First-principles data

intermetallic Mn₃CoFe₆Ni₆ (I4mm), -1.5% uniaxial strain along [001] by HSE06 => computed band gap 0.00 eV
CTe₂ (P4₂/mnm) by r2SCAN0 => computed band gap 2.35 eV
intermetallic Ti₃V₃Ir₂ (R32) by PBEsol+SOC => computed band gap 0.00 eV
lanthanum antimonide LaSb (P4/mmm) by vdW-DF => computed band gap 0.00 eV; vs expt.: LaSb (NaCl type, Fm-3m): band gap = 0 eV (a metal, no gap)
Ga5P2As3 (I-4m2) by r²SCAN => computed band gap 1.43 eV; vs expt.: GaAs0.6P0.4 (alloy, F-43m): band gap = 1.91 eV (300 K)
SnSeO (P3₁) by HSE06 => computed band gap 2.07 eV
magnesium scandium aluminum telluride MgScAlTe₄ (I4̄), +1% uniaxial strain along [110] by r2SCANh => computed band gap 2.23 eV
C2H8IN (C2/m), at 1.5 GPa by HSE06+D3(BJ) => computed band gap 5.86 eV
Ba2PtNiS6 (Fm-3m), at 1 GPa by GGA-PBEsol => computed band gap 0.00 eV
VNb5Sn2 (P-4m2), +1.6% biaxial strain in the (100) plane by GGA-PBEsol => computed band gap 0.00 eV
zirconium molybdenum oxide ZrMo₂O₈ (P3̄m1), +2% uniaxial strain along [1-100] by vdW-DF-C09 => computed band gap 3.11 eV
Mn2IrRu2PtAl2 (P-4m2) by HSEsol => computed band gap 0.00 eV
lanthanum lutetium phosphide LaLuP₂ (Imma) by GGA-PBEsol => computed band gap 0.00 eV
V2FePtNi4Pd4 (P1) by HSE06 (remark: doubtful: the cell isn't fully relaxed) => computed band gap 0.00 eV
Al5InN6 (P2/m) by GGA-PBEsol => computed band gap 3.36 eV
AlAs₂GaN₄ (I4̄), on the lattice of AlIn2GaN4 by TASK => computed band gap 0.00 eV
orthorhombic CdP₂, at 1 GPa by HSE06 => computed band gap 2.14 eV; vs expt.: CdP2 (phase not stated) at ambient pressure: band gap = 2.02 eV
hafnium sulfide HfS₃ (P2₁/m), +0.5% uniaxial strain along [010] by GLLB-SC => computed band gap 2.07 eV; vs expt.: unstrained HfS3 (monoclinic P2_1/m, P21/m): band gap = 2.45 eV (single crystal, UV-VIS absorption)
CoTeBr (P3m1) by PBEsol+DMFT => computed band gap 0.55 eV
intermetallic Cu₂AuSn₄ (R3̄m), at 2.5 GPa by MS-PBEl => computed band gap 0.00 eV
Cr4Fe2AlGa (Pmmn), -1% biaxial strain in the (010) plane by GGA-PBEsol => computed band gap 0.00 eV
Ge₄Si₇C (P3m1), -0.75% biaxial strain in the (0001) plane by LDA => computed band gap 0.00 eV
8H-SiC (P63mc), +1.8% shear strain between [11-20] and [1-100] by HSE06 => computed band gap 2.53 eV; vs expt.: unstrained SiC (8-layer polytype, P63mc): band gap = 2.8 eV (optical)
SrPbTeO₆ (P312) by PBE0 => computed band gap 4.19 eV
strontium yttrium silver selenide SrYAgSe₃ (Cmcm), +0.5% biaxial strain in the (100) plane by LDA => computed band gap 1.36 eV
strontium lanthanum platinum phosphide SrLaPt₂P₂ (P3̄m1), -1% biaxial strain in the (0001) plane by HSE06 => computed band gap 0.00 eV
intermetallic Mn₂Fe₃Al₄ (P3̄m1), at 4 GPa by HSE06 (remark: doubtful) => computed band gap 0.00 eV
CrMnPt6 (P4/mmm), +2% biaxial strain in the (110) plane by LDA => computed band gap 0.00 eV
intermetallic YNiAlGa (Cmc2₁) by r²SCAN => computed band gap 0.00 eV
Sc3Ga2Al3P8 (Cmm2), -1.6% biaxial strain in the (001) plane by HSE06 => computed band gap 1.57 eV
Ba2La2O5 (P21/c), +1.5% biaxial strain in the (001) plane by vdW-DF-cx => computed band gap 3.78 eV
cubic K2TeBr6 (Fm-3m), -1% uniaxial strain along [001] by PBEsol+D3(BJ) => computed band gap 1.96 eV; vs expt.: unstrained K2TeBr6 (P21/c): optical gap = 2.17 eV (optical)